Computed values

| compound | symmetry | case | lab value | method | result |
|---|---|---|---|---|---|
| monoclinic Ag$_6$MnNi$_2$O$_6$ | C2/c | - | - | PBE+U | unit cell dimension a 12.45 Å; lattice parameter b 12.03 Å; c-axis lattice parameter 6.697 Å; β (conventional cell) 109.3 ° |
| TiMo3CN3 | P3m1 | -1.5% biaxial strain in the (11-20) plane | - | r²SCAN | unit cell dimension a 2.855 Å; c-axis lattice parameter 22.13 Å; D$_{calc}$ 8.181 g/cm3; mean NN distance 2.127 Å; minimum distance from C to its nearest neighbors 2.130 Å; d$_{max}$ from C to its first coordination shell 2.182 Å |
| rhombohedral SnGeSe$_2$ | R-3m | biaxially strained by -1.5% in the (11-20) plane | - | PBE | unit cell dimension a 4.098 Å; c-axis lattice parameter 20.03 Å; D$_{calc}$ 5.901 g/cm3; mean NN distance 2.850 Å; minimum distance from Ge to its nearest neighbors 2.815 Å; d$_{max}$ from Ge to its first coordination shell 2.854 Å |
| CsRbFeO2 | P212121 | - | - | PBE+U | unit cell dimension a 5.856 Å; lattice parameter b 6.987 Å; c-axis lattice parameter 13.49 Å |
| hexagonal TiMoN$_2$ | P-6m2 | biaxially strained by -0.8% in the (0001) plane | - | PBE | unit cell dimension a 2.843 Å; c-axis lattice parameter 5.594 Å; D$_{calc}$ 7.284 g/cm3; mean NN distance 2.147 Å; minimum distance from Mo to its nearest neighbors 2.136 Å; d$_{max}$ from Mo to its first coordination shell 2.136 Å |
| orthorhombic perovskite potassium niobium oxide | - | - | a = 3.971, b = 5.693, c = 5.713 Å (orthorhombic perovskite, ceramic, 300 K, Amm2 setting, X-ray diffraction, on the paper's own axes), density 4.64 g/cm³ (298 K) | r²SCAN | unit cell dimension a 3.968 Å; lattice parameter b 5.714 Å; c-axis lattice parameter 5.739 Å; D$_{calc}$ 4.595 g/cm3 |
| Mo₃ReS₇Te | Cm | +0.75% biaxial strain parallel to (100) | - | PBE+D3(BJ) | unit cell dimension a 25.36 Å; lattice parameter b 3.179 Å; c-axis lattice parameter 5.536 Å; D$_{calc}$ 6.299 g/cm3; mean NN distance 2.423 Å; minimum distance from Mo to its nearest neighbors 2.402 Å |
| trigonal W$_3$MoS$_4$Te$_4$ | P3m1 | biaxially strained by -1% in the (0001) plane | - | rev-vdW-DF2 | unit cell dimension a 3.310 Å; c-axis lattice parameter 26.61 Å; D$_{calc}$ 8.457 g/cm3; mean NN distance 2.551 Å; minimum distance from Mo to its nearest neighbors 2.424 Å; d$_{max}$ from Mo to its first coordination shell 2.716 Å |
| tetragonal Sr$_2$TiSnO$_6$ | I4/m | - | - | r²SCAN | unit cell dimension a 5.608 Å; c-axis lattice parameter 8.040 Å; D$_{calc}$ 5.750 g/cm3; mean NN distance 2.103 Å |
| tetragonal K$_2$TaNbO$_6$ | P4/mmm | - | - | PBEsol | unit cell dimension a 3.988 Å; c-axis lattice parameter 7.977 Å; D$_{calc}$ 5.864 g/cm3; mean NN distance 2.157 Å; minimum distance from Nb to its nearest neighbors 1.992 Å; d$_{max}$ from Nb to its first coordination shell 1.994 Å |
| tetragonal Sr$_3$HfZr$_2$O$_9$ | P4/mmm | +1% uniaxial deformation along [001] | - | r²SCAN | unit cell dimension a 4.128 Å; c-axis lattice parameter 12.53 Å; D$_{calc}$ 5.971 g/cm3; mean NN distance 2.237 Å; minimum distance from Hf to its nearest neighbors 2.064 Å; d$_{max}$ from Hf to its first coordination shell 2.065 Å |
| Ta5VC6 | P-3m1 | -1.5% uniaxial strain along [11-20] | - | PBE | unit cell dimension a 3.136 Å; c-axis lattice parameter 15.37 Å; D$_{calc}$ 13.16 g/cm3; mean NN distance 2.198 Å; minimum distance from C to its nearest neighbors 2.142 Å; d$_{max}$ from C to its first coordination shell 2.242 Å |
| trigonal Ga$_2$S$_2$Se | P-3m1 | P = 4 GPa | - | PBE+D3(BJ) | unit cell dimension a 3.611 Å; c-axis lattice parameter 9.238 Å; D$_{calc}$ 4.498 g/cm3; volume strain ε$_V$ -7.969 % |
| hexagonal LaFe$_3$Sn$_2$ | P6/mmm | biaxially strained by +0.8% in the (0001) plane | - | PBE | unit cell dimension a 5.691 Å; c-axis lattice parameter 4.220 Å; D$_{calc}$ 7.630 g/cm3; mean NN distance 2.776 Å; minimum distance from Sn to its nearest neighbors 2.674 Å; d$_{max}$ from Sn to its first coordination shell 2.674 Å |
| tetragonal CdSn$_3$S$_4$ | P4mm | P = 2 GPa | - | rev-vdW-DF2 | unit cell dimension a 6.974 Å; c-axis lattice parameter 3.769 Å; D$_{calc}$ 5.407 g/cm3; mean NN distance 2.656 Å; minimum distance from Cd to its nearest neighbors 2.592 Å; d$_{max}$ from Cd to its first coordination shell 2.592 Å |
| Fe2HfSi2 | Pbcm | - | a = 7.445, b = 7.054, c = 5.057 Å (orthorhombic HfFe2Si2 type, powder X-ray diffraction, on the paper's own axes) | PBE | unit cell dimension a 7.431 Å; lattice parameter b 7.031 Å; c-axis lattice parameter 5.016 Å; D$_{calc}$ 8.777 g/cm3; mean NN distance 2.389 Å; minimum distance from Hf to its nearest neighbors 2.700 Å |